First-principles data

compound, space group, case, method, atomic volume [Å³/atom], observed
Sn4GeSi7, Cm, uniaxially strained by -2% along [010], r²SCAN, 24.6, -
anatase titanium dioxide, -, -, PET-MAD-S 1.6 (machine-learned potential), 11.3, volume 11.36 Å³/atom (diffraction)
Na2F, P-3m1, -, PET-OMat-S (machine-learned potential), 20.4, -
InCu7O4, C2/m, uniaxially strained by +0.5% along [001], MACE-MPA-0+D3(BJ) (machine-learned potential), 13.8, -